Simulation summary

| compound | space group | case | functional | remark | result | experiment |
|---|---|---|---|---|---|---|
| ZrSiO4 | P2 | - | HSE06@PBE | - | calculated bandgap energy 6.72 eV | ZrSiO4 (amorphous): band gap 6.0 eV |
| Au2BiS3 | P2_1/c | - | DFT-PBEsol | - | volume per atom 23.2 Å³/atom | - |
| InSe | Pnnm | relaxed from P21/c | DFT-PBEsol | - | formation energy from the elements -0.46 eV atom⁻¹ | InSe (phase not stated): formation enthalpy -0.6115 eV/atom (298.15 K) |
| cubic perovskite YAlO3 | Pm-3m | - | DFT-PBE | - | calculated bandgap energy 2.87 eV | - |
| SnSiO4 | Cmmm | +3% biaxial strain in the (001) plane | DFT-PBEsol | - | lattice parameter a 6.464 Å; lattice constant b 6.630 Å; unit-cell parameter c 2.903 Å; D_calc 5.627 g/cm^3; mean nearest-neighbour (NN) spacing 1.867 Å; smallest first-neighbour distance of silicon 1.822 Å | - |
| Zr2NbN3 | P-3m1 | ε_biax = -2% in the (0001) plane | PET-MAD-S 1.6 (machine-learned potential) | - | strain energy per atom 8.444 meV per atom; mean biaxial stress (tension positive) -5.525 GPa | - |
| WP2 | Cmc2_1 | - | DFT-r2SCAN | - | D_calc 9.204 g/cm^3; mean nearest-neighbour (NN) spacing 2.263 Å; lattice parameter a 3.185 Å; lattice constant b 11.16 Å; unit-cell parameter c 4.988 Å; shortest W nearest-neighbor distance 2.486 Å | density 9.17 g/cm³ (MoP2 type), a = 3.164, c = 4.98 Å (orthorhombic Cmc2_1, powder X-ray diffraction, on the paper's own axes) |
| AgYO2 | R-3m | - | MACE-MPA-0 (machine-learned potential) | without LO-TO splitting | highest optical phonon frequency at Γ 440 1/cm | - |
| AgLiTa2O6 | Cmmm | under an applied pressure of 3 GPa | DFT-PBE | - | lattice parameter a 7.731 Å; lattice constant b 7.774 Å; unit-cell parameter c 3.960 Å; D_calc 7.993 g/cm^3; mean nearest-neighbour (NN) spacing 2.083 Å; smallest first-neighbour distance of silver 2.482 Å | - |
| SiSn | R3m | - | MACE-MPA-0 (machine-learned potential) | - | volume per atom 27.3 Å³/atom | - |
| Nb4CAs3 | P3m1 | - | PET-MAD-S 1.6 (machine-learned potential) | - | Hill-averaged shear modulus GH 103.8 GPa; E_VRH 260.5 GPa; elastic stiffness c11 271.6 GPa; elastic stiffness c12 84.09 GPa; elastic stiffness c13 148.4 GPa; elastic stiffness c33 314.8 GPa | - |
| SiO2 | C2 | - | PET-OMAD-S (machine-learned potential) | - | volume per atom 17.3 Å³/atom | SiO2 (P3221): volume 12.54 Å³/atom (diffraction) |
| HfNbAlC | P-3m1 | P-3m1-type order, 17% pairs of dissimilar atoms | DFT-PBE | - | average DOS within approximately ±0.4 eV of the Fermi level 0.356 states/eV per atom | - |
| SnGe7Si4 | Cm | (010) biaxial strain, ε∥ = -2.25%, ε⊥ = 0 | DFT-PBE | - | mean nearest-neighbour (NN) spacing 2.402 Å; smallest first-neighbour distance of silicon 2.331 Å; maximum distance from Si to its first-shell neighbors 2.524 Å | - |
| Na2NiCl4 | I4_1/amd | NSP calculation | DFT-PBEsol | - | energy with respect to the ferromagnetically initialized state 380.9 meV per Ni atom | - |
| InBNSb | Cm | under an applied pressure of 1.5 GPa | optB88-vdW | - | average DOS within approximately ±0.2 eV of the Fermi level 0.322 states/eV per atom; average vF 6.868 10⁵ m/s | - |
| CoPd | P3m1 | uniaxially strained by +2.4% along [0001], zero transverse strain | EAM (force field) | - | strain energy per atom 5.929 meV per atom; uniaxial stress (tension positive) 5.874 GPa | - |
| SiGe | Amm2 | ε_biax = -1.2% in the (100) plane | PET-MAD-S 1.6 (machine-learned potential) | - | volume per atom 21.0 Å³/atom | - |
| Mn2STe | P3m1 | - | PET-OMat-S (machine-learned potential) | not the ground state | lowest zone-centre optic mode frequency (negative when imaginary) 41.12 1/cm | - |
| In4AlP5 | R3m | - | SevenNet-l3i5 (machine-learned potential) | - | elastic stiffness c44 33.73 GPa; polycrystalline Poisson's ratio ν (Hill average) 0.254; empirical-model Hv 5.630 GPa; longitudinal sound velocity vl (polycrystalline) 5.181 km s⁻¹; polycrystalline transverse sound velocity 2.975 km s⁻¹; ΘD (elastic) 335.2 K | - |
| Pb2ZrNbO6 | P4mm | - | SevenNet-l3i5 (machine-learned potential) | - | volume per atom 14.6 Å³/atom | - |
| Ge2N2O | Cmc2_1 | ε_biax = +0.5% in the (001) plane | DFT-PBE | - | mh* (harmonic average over directions) 1.577 mₑ; strain energy per atom 0.261 meV per atom; mean biaxial stress (tension positive) 0.898 GPa | - |
| L10 NiFe | - | ε_biax = -1.5% in the (100) plane | DFT-PBEsol | - | calculated bandgap energy 0.00 eV | - |
| Ba2PbSnF8 | P4mm | - | PET-MAD-S 1.6+D3(BJ) (machine-learned potential) | - | lowest zone-centre optic mode frequency (negative when imaginary) 40.43 1/cm | - |